Benchmark for CoC6H2O4N2·4H2O (C2/c)

Volume
- lab: 9.51 Å³/atom (100 K, diffraction)
- calculated, r2SCAN+U+rVV10: 9.15 Å³/atom
- calculated, r2SCAN+rVV10: 9.08 Å³/atom